Q: What does r2SCAN+D3(BJ) give for neutral Li at an interstitial site in Sr₄P₂ClBr in #10 (relative to the pure elements, supercell of 32 atoms)?
A: The defect formation enthalpy ΔHf is 1.01 eV.

Task: estimate the r2SCAN result for Sb substituting for Sn in ZnSnGe₂O₇ in #5 (substituted fraction x = 1/4).
Answer: lattice parameter a 6.703 angstrom, lattice constant b 8.486 angstrom, cell length c 4.928 angstrom, ⟨d⟩ from the doped site to its 6 NNs 2.028 angstrom and per-atom volume change ΔV/V0 0.920 %

Task: estimate the PBEsol result for a neutral Na vacancy (site 1 of 2) in NaMoO₂ (sodium molybdenum oxide) in #2 (32-atom host supercell).
Answer: electronic DOS in a window of about ±0.4 eV centered on the Fermi energy 0.173 states/eV per atom

Q: What does MACE-MPA-0 (machine-learned potential) give for the (11-20) surface of RuCo2Ni2Al5 in Cm (4.1 Å film)?
A: The surface energy γ is 1.89 J/m2.

Task: estimate the rev-vdW-DF2 result for Hf substituting for Zr in Sc₃ZrGe₂C₂ in #156 (substituted fraction x = 1/4).
Answer: electronic DOS in a window of about ±0.4 eV centered on the Fermi energy 0.301 states/eV per atom

Task: estimate the TASK result for an atomically thin sheet of ZrSn₂S₅Se in #8 (1 ML).
Answer: calculated band gap Eg 1.32 eV

Task: estimate the evGW@r2SCAN result for a neutral Ga vacancy (site 1 of 2) in Ga2AlN3 in C2221 (48-atom cell).
Answer: calculated largest gap near EF 1.877 eV and calculated energy separation between the highest filled and lowest empty states 1.765 eV
In the lab, Ga2AlN3 (alloy, P63mc) shows a band gap of 4.09 eV (film, photoluminescence peak).

Task: estimate the PBEsol result for Ti₄MoC₄ (titanium molybdenum carbide) in #87.
Answer: ΔHf -0.78 eV atom⁻¹

Q: What does HSE06 give for La₂S₃ (lanthanum sulfide) in #167?
A: The volume per atom is 29.5 Å³/atom.
As measured, La2S3 (Pnma) has a volume of 25.78 Å³/atom (diffraction).

Task: estimate the r2SCAN result for a neutral Zn-on-Au antisite in IrAu2Zn5 in C2/m (32-atom cell, from the pure elements).
Answer: defect formation enthalpy ΔHf 0.16 eV

Task: estimate the LDA result for LaIrSbO (100) in #129 (8.4 Å thick layer).
Answer: calculated band gap Eg 0.00 eV

Q: What does r2SCAN give for Hf substituting for Ti in Ti-Ta-Sn compound Ti₂TaSn in #131 (substituted fraction x = 1/16)?
A: The ΔE_sub is 0.18 eV.

Task: estimate the PET-OMAD-S (machine-learned potential) result for Ga₃AlP₂NAs in #6.
Answer: volume per atom 18.2 Å³/atom

Q: What does r2SCAN give for Sc₂HfP₂ (scandium hafnium phosphide) in #127?
A: The lattice parameter a is 7.003 angstrom and the cell length c is 3.636 angstrom.

Task: estimate the PBEsol result for MgCd2STe2 in P3m1.
Answer: hole conductivity effective mass (directional harmonic mean) 0.227 m_0, Voigt–Reuss–Hill shear modulus 13.52 GPa, Young's modulus (Voigt–Reuss–Hill average) 36.75 GPa, elastic tensor component C11 65.46 GPa and elastic tensor component C12 32.88 GPa

Q: What does HSE12s give for an atomically thin sheet of Fe₂Te (iron telluride) in #164 (thickness of 2 layers)?
A: The magnetic moment per atom is 2.01 μB per atom.

Task: estimate the GAM result for neutral H at an interstitial site in Cu-Zn-In compound Cu₁₄ZnIn in #123 (32-atom host supercell).
Answer: electronic DOS in a window of about ±0.4 eV centered on the Fermi energy 0.269 states/eV per atom

Q: What does SevenNet-l3i5 (machine-learned potential) give for the (001) surface of Ta3GeSi5 in C2 (6.6 Å film)?
A: The surface energy γ is 1.73 J/m2.

Q: What does HSE06 give for TiMo8 in C2/m?
A: The electronic DOS in a window of about ±0.2 eV centered on the Fermi energy is 0.423 states/eV per atom.

Q: What does r2SCAN give for Ag₂HgBr₄ (silver mercury bromide) in #82?
A: The volume per atom is 31.8 Å³/atom.

Task: estimate the r2SCAN+D3(BJ)-ATM result for Hf substituting for Te in β-TeO₃ (substituted fraction x = 1/8).
Answer: calculated largest gap near EF 2.005 eV and calculated energy separation between the highest filled and lowest empty states 0.000 eV
In experiments on undoped TeO3 (VF3-type rhombohedral (phase I, beta-TeO3), R-3c), the band gap is 3.25 eV (powder).

Q: What does optB86b-vdW give for WMoSTe3 in Pm?
A: The electronic DOS in a window of about ±0.4 eV centered on the Fermi energy is 0.333 states/eV per atom.

Q: What does r2SCAN+rVV10 give for Ti substituting for Ge in inverse Heusler Fe₂CoGe (substituted fraction x = 1/8) (remark: doubtful)?
A: The electronic DOS in a window of about ±0.4 eV centered on the Fermi energy is 0.627 states/eV per atom, the spin polarisation of the electronic states near the Fermi level is -38.03 %, the M_tot per cell is 47.44 μ_B and the maximum local spin moment is 2.956 μ_B.

Task: estimate the HSE06 result for Sr₂SbBr in #141.
Answer: lattice parameter a 6.551 angstrom, cell length c 13.72 angstrom, D_calc 4.253 g/cm³, average nearest-neighbor distance 3.250 angstrom and avg. distance from Sb to its 6 NNs 3.267 angstrom